{"compound": "alpha-scandium", "method": "vdW-DF3-opt2", "G (polycrystalline average) [GPa]": 33.8, "isotropic modulus of elasticity E [GPa]": 84.8, "isotropic Poisson ratio ν": 0.253, "stiffness matrix element C11 [GPa]": 106, "stiffness matrix element C12 [GPa]": 38.9, "stiffness matrix element C13 [GPa]": 30.1, "experiment": "shear modulus 29.4 GPa (α, hcp, 300 K), Young's modulus 75.2 GPa (298 K), Poisson's ratio 0.279 (hcp, α, 298 K), C11 99.3 GPa (hcp, single crystal, 298 K), C12 44.8 GPa (single crystal, 300 K), C13 29.4 GPa (hcp, single crystal, 298 K)"}
{"compound": "V2AlC MAX phase", "space_group": "P63/mmc", "method": "optB88-vdW", "G (polycrystalline average) [GPa]": 129, "isotropic modulus of elasticity E [GPa]": 310, "isotropic Poisson ratio ν": 0.199, "stiffness matrix element C11 [GPa]": 331, "stiffness matrix element C12 [GPa]": 73.0, "stiffness matrix element C13 [GPa]": 106, "experiment": "shear modulus 116 GPa, Young's modulus 235 GPa, Poisson's ratio 0.2 (211 MAX phase)"}
{"compound": "inverse spinel magnesium indium sulfide", "space_group": "#74", "method": "HSEsol", "G (polycrystalline average) [GPa]": 30.0, "isotropic modulus of elasticity E [GPa]": 79.9, "isotropic Poisson ratio ν": 0.333}
{"compound": "zinc blende boron arsenide", "method": "r2SCANh", "G (polycrystalline average) [GPa]": 141, "isotropic modulus of elasticity E [GPa]": 319, "isotropic Poisson ratio ν": 0.133, "stiffness matrix element C11 [GPa]": 297, "stiffness matrix element C12 [GPa]": 68.7, "stiffness matrix element C13 [GPa]": 68.7, "experiment": "shear modulus 128 GPa (zincblende, single crystal, averaged), Young's modulus 388 GPa (cubic, single crystal), Poisson's ratio 0.22 (cubic), C11 291 GPa (single crystal, 295 K, picosecond interferometry), C12 76 GPa (single crystal, 295 K, picosecond interferometry)"}
{"compound": "layered perovskite Sr2RuO4", "space_group": "I4/mmm", "method": "MS2", "G (polycrystalline average) [GPa]": 72.9, "isotropic modulus of elasticity E [GPa]": 188, "isotropic Poisson ratio ν": 0.286, "stiffness matrix element C11 [GPa]": 298, "stiffness matrix element C12 [GPa]": 61.8, "stiffness matrix element C13 [GPa]": 88.0, "experiment": "shear modulus 66.8 GPa (a Voigt average, at room temperature, from the elastic constants, on a single crystal), C11 232 GPa (single crystal, 300 K, resonant ultrasound spectroscopy), C12 128 GPa (single crystal, 4 K, pulse-echo ultrasound), C13 85 GPa (tetragonal layered perovskite, single crystal, 4 K, resonant ultrasound spectroscopy)"}
{"compound": "ZrSi2", "space_group": "Cmcm", "method": "PBE0", "remark": "perhaps far from converged in the k-mesh", "G (polycrystalline average) [GPa]": 108, "isotropic modulus of elasticity E [GPa]": 258, "isotropic Poisson ratio ν": 0.191, "stiffness matrix element C11 [GPa]": 256, "stiffness matrix element C12 [GPa]": 83.9, "stiffness matrix element C13 [GPa]": 97.7, "experiment": "Young's modulus 262.82 GPa (293 K), Poisson's ratio 0.22"}
{"compound": "hercynite (iron aluminate)", "method": "PBE+U", "G (polycrystalline average) [GPa]": 80.9, "isotropic modulus of elasticity E [GPa]": 212, "isotropic Poisson ratio ν": 0.308, "experiment": "shear modulus 84 GPa (hercynite spinel), Poisson's ratio 0.324 (spinel, 298 K, Hill average from single-crystal constants, ultrasonic pulse)"}
{"compound": "B2 thallium(I) bromide", "method": "rev-vdW-DF2", "G (polycrystalline average) [GPa]": 10.8, "isotropic modulus of elasticity E [GPa]": 28.2, "isotropic Poisson ratio ν": 0.308, "stiffness matrix element C11 [GPa]": 41.3, "stiffness matrix element C12 [GPa]": 16.1, "stiffness matrix element C13 [GPa]": 16.1, "experiment": "shear modulus 8.9 GPa, Young's modulus 24 GPa, Poisson's ratio 0.33, C11 37.8 GPa (cubic, single crystal, 293 K), C12 14.8 GPa (cubic, single crystal, 298 K)"}
{"compound": "fluorite cadmium fluoride", "space_group": "#225", "method": "PBE+D3", "G (polycrystalline average) [GPa]": 28.8, "isotropic modulus of elasticity E [GPa]": 78.7, "isotropic Poisson ratio ν": 0.368, "stiffness matrix element C11 [GPa]": 170, "stiffness matrix element C12 [GPa]": 63.5, "stiffness matrix element C13 [GPa]": 63.5, "experiment": "shear modulus 33 GPa, Poisson's ratio 0.36 (fluorite, 295 K, Hill average of single-crystal constants, ultrasonic pulse), C11 184 GPa (cubic), C12 66.2 GPa (fluorite, single crystal, 295 K)"}
{"compound": "orthorhombic zinc monoantimonide", "method": "vdW-DF3-opt2", "G (polycrystalline average) [GPa]": 29.4, "isotropic modulus of elasticity E [GPa]": 74.0, "isotropic Poisson ratio ν": 0.257, "stiffness matrix element C11 [GPa]": 84.9, "stiffness matrix element C12 [GPa]": 31.1, "stiffness matrix element C13 [GPa]": 32.4, "experiment": "shear modulus 30.6 GPa (polycrystal, 295 K, from ultrasonic speeds and density), Young's modulus 80.6 GPa (single crystal, 300 K, Hill average of ultrasonic elastic constants), Poisson's ratio 0.253 (single crystal, 300 K, Hill average of ultrasonic elastic constants)"}
{"compound": "potassium niobate", "space_group": "#221", "method": "DFT (PBE)", "G (polycrystalline average) [GPa]": 114, "isotropic modulus of elasticity E [GPa]": 281, "isotropic Poisson ratio ν": 0.234, "stiffness matrix element C11 [GPa]": 380, "stiffness matrix element C12 [GPa]": 73.5, "stiffness matrix element C13 [GPa]": 73.5, "experiment": "C11 255 GPa (cubic perovskite), C12 80 GPa (cubic perovskite)"}
{"compound": "Mg7Si4O14(OH)2", "space_group": "#5", "method": "HSE06+D3", "G (polycrystalline average) [GPa]": 100, "isotropic modulus of elasticity E [GPa]": 248, "isotropic Poisson ratio ν": 0.233}
{"compound": "DyVO4", "space_group": "I41/amd", "method": "r2SCANh", "G (polycrystalline average) [GPa]": 56.0, "isotropic modulus of elasticity E [GPa]": 149, "isotropic Poisson ratio ν": 0.332, "stiffness matrix element C11 [GPa]": 270, "stiffness matrix element C12 [GPa]": 51.2, "stiffness matrix element C13 [GPa]": 92.4, "experiment": "C11 242 GPa, C12 50 GPa"}
{"compound": "L12 LiAl3", "method": "r2SCAN+D3", "G (polycrystalline average) [GPa]": 53.1, "isotropic modulus of elasticity E [GPa]": 128, "isotropic Poisson ratio ν": 0.208, "stiffness matrix element C11 [GPa]": 153, "stiffness matrix element C12 [GPa]": 33.6, "stiffness matrix element C13 [GPa]": 33.6}
{"compound": "Ni2SiO4", "space_group": "Fd-3m", "method": "r2SCAN+D3", "G (polycrystalline average) [GPa]": 108, "isotropic modulus of elasticity E [GPa]": 281, "isotropic Poisson ratio ν": 0.302, "stiffness matrix element C11 [GPa]": 387, "stiffness matrix element C12 [GPa]": 161, "stiffness matrix element C13 [GPa]": 161, "experiment": "shear modulus 106 GPa (spinel, single crystal, 298 K), C11 366 GPa (spinel, single crystal, 298 K), C12 155 GPa (single crystal, 293 K, Brillouin spectroscopy); Ni2SiO4 (olivine, Pnma): Poisson's ratio 0.29 (single crystal, 298 K, Hill average of single-crystal constants, Brillouin scattering)"}
{"compound": "MgAl2O4 spinel", "space_group": "Fd-3m", "method": "revPBE+D3", "G (polycrystalline average) [GPa]": 97.1, "isotropic modulus of elasticity E [GPa]": 249, "isotropic Poisson ratio ν": 0.280, "stiffness matrix element C11 [GPa]": 260, "stiffness matrix element C12 [GPa]": 152, "stiffness matrix element C13 [GPa]": 152, "experiment": "shear modulus 104 GPa (spinel, ceramic, hot-pressed, theoretically dense), Young's modulus 240 GPa (spinel, ceramic, sintered, about 5% porosity), Poisson's ratio 0.26 (spinel, polycrystal), C11 282 GPa (single crystal), C12 155 GPa (single crystal)"}
{"compound": "wurtzite ZnS", "space_group": "P63mc", "method": "rev-vdW-DF2", "G (polycrystalline average) [GPa]": 32.4, "isotropic modulus of elasticity E [GPa]": 84.5, "isotropic Poisson ratio ν": 0.305, "stiffness matrix element C11 [GPa]": 118, "stiffness matrix element C12 [GPa]": 55.3, "stiffness matrix element C13 [GPa]": 40.6, "experiment": "shear modulus 33.3 GPa (single crystal), Young's modulus 87.3 GPa (single crystal), Poisson's ratio 0.31 (single crystal), C11 122 GPa (single crystal, ultrasonic), C12 59 GPa (single crystal, ultrasonic), C13 50.9 GPa"}
{"compound": "skutterudite rhodium triarsenide", "method": "PBE+D3", "G (polycrystalline average) [GPa]": 77.0, "isotropic modulus of elasticity E [GPa]": 192, "isotropic Poisson ratio ν": 0.249, "stiffness matrix element C11 [GPa]": 239, "stiffness matrix element C12 [GPa]": 71.5, "stiffness matrix element C13 [GPa]": 71.5}
{"compound": "CsCl-type TmCd", "method": "hybrid DFT (HSE06)", "G (polycrystalline average) [GPa]": 34.0, "isotropic modulus of elasticity E [GPa]": 86.5, "isotropic Poisson ratio ν": 0.270, "stiffness matrix element C11 [GPa]": 85.9, "stiffness matrix element C12 [GPa]": 51.2, "stiffness matrix element C13 [GPa]": 51.2}
{"compound": "Eu3Fe5O12", "space_group": "Ia-3d", "method": "r2SCAN+U", "G (polycrystalline average) [GPa]": 72.9, "isotropic modulus of elasticity E [GPa]": 189, "isotropic Poisson ratio ν": 0.294, "stiffness matrix element C11 [GPa]": 257, "stiffness matrix element C12 [GPa]": 101, "stiffness matrix element C13 [GPa]": 101, "experiment": "shear modulus 74.5 GPa (garnet, 298 K, Hill average of single-crystal stiffnesses), Young's modulus 192.6 GPa (garnet, 298 K, Hill average of single-crystal stiffnesses), Poisson's ratio 0.293 (garnet, 298 K, Hill average of single-crystal stiffnesses), C11 251 GPa (garnet, single crystal, 300 K), C12 107 GPa (ultrasonic velocities)"}
{"compound": "rhodium metal", "method": "OFR2", "G (polycrystalline average) [GPa]": 168, "isotropic modulus of elasticity E [GPa]": 423, "isotropic Poisson ratio ν": 0.259, "stiffness matrix element C11 [GPa]": 461, "stiffness matrix element C12 [GPa]": 208, "stiffness matrix element C13 [GPa]": 208, "experiment": "shear modulus 154.2 GPa, Young's modulus 379 GPa (fcc), Poisson's ratio 0.26 (polycrystal, 295 K), C11 413 GPa (single crystal), C12 193.5 GPa (single crystal, 300 K)"}
{"compound": "cesium tetrachlorocuprate", "space_group": "#62", "method": "r2SCAN+U+rVV10", "G (polycrystalline average) [GPa]": 6.37, "isotropic modulus of elasticity E [GPa]": 17.0, "isotropic Poisson ratio ν": 0.332, "stiffness matrix element C11 [GPa]": 30.5, "stiffness matrix element C12 [GPa]": 8.0, "stiffness matrix element C13 [GPa]": 12.5}
{"compound": "FeAl", "space_group": "Pm-3m", "method": "r2SCAN+D3", "G (polycrystalline average) [GPa]": 69.1, "isotropic modulus of elasticity E [GPa]": 171, "isotropic Poisson ratio ν": 0.237, "stiffness matrix element C11 [GPa]": 117, "stiffness matrix element C12 [GPa]": 88.3, "stiffness matrix element C13 [GPa]": 88.8, "experiment": "Young's modulus 263 GPa (ordered bcc)"}
{"compound": "ZnAl2O4 spinel", "space_group": "Fd-3m", "method": "vdW-DF2", "G (polycrystalline average) [GPa]": 100, "isotropic modulus of elasticity E [GPa]": 253, "isotropic Poisson ratio ν": 0.261, "stiffness matrix element C11 [GPa]": 260, "stiffness matrix element C12 [GPa]": 134, "stiffness matrix element C13 [GPa]": 134, "experiment": "shear modulus 95.1 GPa (gahnite, Voigt-Reuss-Hill average, Brillouin scattering), Young's modulus 242 GPa (spinel, ceramic, fully dense), C11 295 GPa (spinel, single crystal, 298 K, Brillouin scattering), C12 163 GPa (spinel, single crystal, 298 K, Brillouin scattering)"}